1T-PtSe2 (P-3m1), atomically thin sheet, layer count 1 by PBE (remark: doubtful: it includes the strain energy of another functional's geometry) -> ΔEf -0.4 eV per atom
PbMgO2 (P4mm), atomically thin sheet, layer count 1 by r2SCAN+rVV10 -> calculated direct band gap 2.573 eV
AlSb (Cmcm), (100) face, 8.2 Å thick film by PET-OMat-S (machine-learned potential) -> E_surf 0.4 J/m^2
TiHfO4 (I-4m2) by PBE0 -> calculated bandgap energy 4.5 eV; vs lab value: TiHfO4 (orthorhombic, Pbcn): optical gap = 3.42 eV (film, annealed, indirect allowed transition, XPS Hf:Ti 0.38:0.62, optical absorption)
AlAs, (110) face, 14.2 Å thick film by HSE06@PBE -> ionization potential (IP) 5.7 eV; vs lab value: AlAs (F-43m): ionisation energy = 6 eV
SnGe (F-43m), (110) surface, 6.6 Å film, hydrogen-capped by PBE -> conduction band minimum below the vacuum level 3.8 eV
CsCl-type CoBe, (110) face, 9.2 Å thick film by PBEsol -> vacuum work function 4.9 eV
Cd2HgS2Se (P3m1) by HSE06 -> calculated max. energy gap near EF 0.853 eV, calculated gap between the highest occupied and lowest unoccupied levels 0.853 eV
In2Ag3Au3 (P2), neutral Ag-on-Au antisite (Ag_Au) (next to 6 Ag and 6 Au), simulation box of 32 atoms by PBEsol -> D(E) averaged from about 0.4 eV below to about 0.4 eV above EF 0.289 states/eV per atom
epsilon-SnAg3, (100) face, 7.1 Å thick film by PBEsol -> mean NN distance 2.910 angstrom, film thickness (nucleus to nucleus) 5.006 angstrom, min. internuclear distance 2.860 angstrom
Rh, film with its surfaces parallel to the (110) planes, ~13 Å thick, outermost Rh replaced by Ru by revPBE -> D(E) averaged from about 0.2 eV below to about 0.2 eV above EF 1.474 states/eV per atom
beta-tin Si (I41/amd), (110) surface, 6.8 Å film by PBE -> vacuum work function 4.9 eV; vs lab value: Si (Fd-3m): work function = 4.7 eV (single crystal, (110) face, clean reconstructed surface)
Bi-I, (11-20) face, 9.2 Å thick film by PBEsol -> vacuum work function 3.9 eV; vs lab value: Bi (rhombohedral, R-3m): work function = 4.34 eV
ThSb2 (P4/nmm), (100) face, 6.5 Å thick film by r2SCAN+rVV10 -> D(E) averaged from about 0.2 eV below to about 0.2 eV above EF 0.790 states/eV per atom
IrAg (P4/mmm) by PBE -> spin polarization P close to the Fermi level -13.90 %, maximum spin magnetic moment on a single atom 0.657 Bohr magnetons, isotropically averaged Drude plasma energy 6.960 eV, ħω_p,ab 7.929 eV, ħω_p,c 4.427 eV
NbTaLi2O6 (R3), neutral Li monovacancy (V_Li) (site 2 of 2), simulation box of 40 atoms by PBEsol -> net spin magnetic moment per cell 0.999 Bohr magnetons, maximum spin magnetic moment on a single atom 0.082 Bohr magnetons
SnCuAg2 (P2_1/m) by PBEsol (remark: without LO-TO splitting) -> highest phonon wavenumber at q = 0 (without LO–TO splitting) 178 cm⁻¹
CdZn4Se5 (R3m) by LDA -> calculated bandgap energy 0.7 eV; vs lab value: Cd0.2Zn0.8Se (alloy, zincblende, F-43m): band gap = 2.37 eV (film, 300 K, spectroscopic ellipsometry)
CuCo (P-3m1), (10-10) face, 8.6 Å thick film by LDA (VWN) (remark: doubtful: it includes the strain energy of another functional's geometry) -> E_surf 2.4 J/m^2
Fe4B3 (C2/c), (001) surface, 7.5 Å film by PBE -> E_surf 3.3 J/m^2
Co3S4 (I41/amd), Al substituting for Co (6-fold site), 1 in 12 by PBEsol (remark: doubtful) -> D(E) averaged from about 0.4 eV below to about 0.4 eV above EF 0.650 states/eV per atom
Sn4As3P (Pm-3m) by PBE -> crystallographic density Dx 6.356 g/cc, mean NN distance 2.879 angstrom, cell length a 5.758 angstrom, mean nearest-neighbour (NN) distance of phosphorus for a coordination number of 6 2.879 angstrom, mean nearest-neighbour (NN) distance of arsenic for a coordination number of 6 2.879 angstrom
NaLiNb2Br12 (Pc), sheet, 2 layers by PBE (remark: doubtful) -> conduction band minimum below the vacuum level 5.2 eV
AlAgSe2 (I2_12_12_1), Hg substitutional on Ag (Hg_Ag), 1-in-8 doping, with -1.5% equibiaxial strain parallel to (100) by PBE -> substitutional energy 1.0 eV